Calculated properties

| formula | space group | case | experiment | functional | remark | result |
|---|---|---|---|---|---|---|
| In2GaAlSb4 | P-42m | - | - | GGA-PBEsol | - | C44 30.40 GPa; VRH Poisson's ratio 0.282; calculated Vickers hardness (empirical relation) 3.569 GPa; vL (polycrystal) 3.823 km/s; transverse acoustic velocity vT in polycrystalline form 2.106 km/s; θD^el 220.8 K |
| RhCuAg2 | P4/mmm | - | - | DFT-LDA | - | calculated energy gap 0.00 eV |
| dhcp silver | - | - | - | PBE+rVV10L | - | density of electronic states g(E) within roughly 0.2 eV on either side of the Fermi level 0.279 states/eV per atom; mean carrier speed at the Fermi energy 13.45 10⁵ m/s |
| CaCN2 | R-3m | - | - | AM05 | - | calculated Eg^dir 4.342 eV |
| Y2C | R-3m | - | resistivity 217 μΩ cm (polycrystal, 300 K) | r²SCAN | - | ρ(300 K) 59.7 μΩ-cm |
| GaBAsSb | R3m | (0001) plane strained biaxially by +2.4% | - | HSE06@PBE | - | calculated energy gap 1.18 eV |
| KYS2 | R-3m | - | - | WC | doubtful: it includes the strain energy of another functional's geometry | formation energy from the elements -1.96 eV per atom |
| GaAlSb2 | P-4m2 | ε_biax = +2.25% in the (001) plane, all other strains zero | - | PBE0 | doubtful | calculated Eg^dir 1.455 eV |
| cubic barium stannate | Pm-3m | at a pressure of 20 GPa | - | GGA-PBE | doubtful | mh* (harmonic average over directions) 0.946 m0 |
| CaMg2As2 | P-3m1 | - | - | GLLB-SC | - | calculated energy gap 2.55 eV |
| ZrVC2 | P4/mmm | - | - | PET-OMAD-S (machine-learned potential) | - | formation energy from the elements -0.55 eV per atom |
| NaNCO | R3m | (0001) plane strained biaxially by +1% | - | GGA-PBEsol | - | calculated energy gap 4.37 eV |
| CsCl-type ScAg | - | uniaxial [001] strain of +2% | unstrained ScAg (Pm-3m): volume 19.86 Å³/atom (diffraction) | GGA-PBE | - | volume 20.4 Å³ per atom |
| zinc-blende ZnSe | - | at a pressure of 0.5 GPa | ZnSe (F-43m): hole mobility 28 cm²/(V s) (300 K, undoped); ZnSe (F-43m) at ambient pressure: electron mobility 600 cm²/(V s) (295 K) | PBEsol on HSE06 bands + spin-orbit coupling | - | one-third of the trace of the electron mobility tensor at 300 K 808.6 cm²/Vs; one-third of the trace of the hole mobility tensor at 300 K 79.88 cm²/Vs |
| GaAl3Sb4 | I-42m | - | - | HSE06@PBE | - | calculated Eg^dir 1.605 eV |
| YAlN2 | P4/nmm | - | - | GGA-PBEsol | doubtful: the gap is so narrow that the bands may be inverted | average electron effective mass 0.20 m0 |
| B3 zinc oxide | - | at a pressure of 5 GPa | ZnO (P63mc) at ambient pressure: volume 11.90 Å³/atom (293 K, diffraction) | rigid-ion Morse (force field) | - | volume 11.3 Å³ per atom |
| LaB6 | Pm-3m | -0.8% biaxial strain in the (001) plane | unstrained LaB6 (Pm-3m): volume 10.26 Å³/atom (diffraction) | GGA-PBE | - | volume 10.1 Å³ per atom |
| B2 ZrRu | Pm-3m | - | a = 3.25 Å (diffraction) | GGA-PBEsol | - | lattice parameter a 3.232 Å; density ρ 9.460 g/cm^3; average nearest-neighbor distance 2.799 Å; minimum first-shell distance around Zr 2.799 Å; longest Zr–neighbour distance in the first coordination sphere 2.799 Å |
| zinc-blende AlP | F-43m | +2.4% biaxial strain in the (001) plane, other dimensions held | - | GGA-PBEsol | - | strain energy 13.54 meV atom⁻¹; avg. in-plane stress (+ = tension) 4.234 GPa |
| PtCuAl | P3m1 | - | - | DFT-LDA | - | density of electronic states g(E) within roughly 0.2 eV on either side of the Fermi level 0.444 states/eV per atom; mean carrier speed at the Fermi energy 7.091 10⁵ m/s; Drude plasma energy ħω_p averaged over directions 7.099 eV; ħω_p,ab 6.720 eV; Drude plasma frequency for light polarized along c 7.802 eV; mean ρ0 × λ over crystal directions 8.025 10⁻¹⁶ Ω m² |
| hexagonal close-packed zirconium | - | at a pressure of 4 GPa | - | GGA-PBEsol | - | volumetric change -3.802 % |
| fluorite-type barium chloride | - | at a pressure of 6 GPa | - | SCAN | - | calculated energy gap 6.13 eV |
| HfMoN2 | P-6m2 | - | - | SevenNet-0 (machine-learned potential) | - | lowest optical phonon frequency at Γ (imaginary shown as negative) 91.12 1/cm |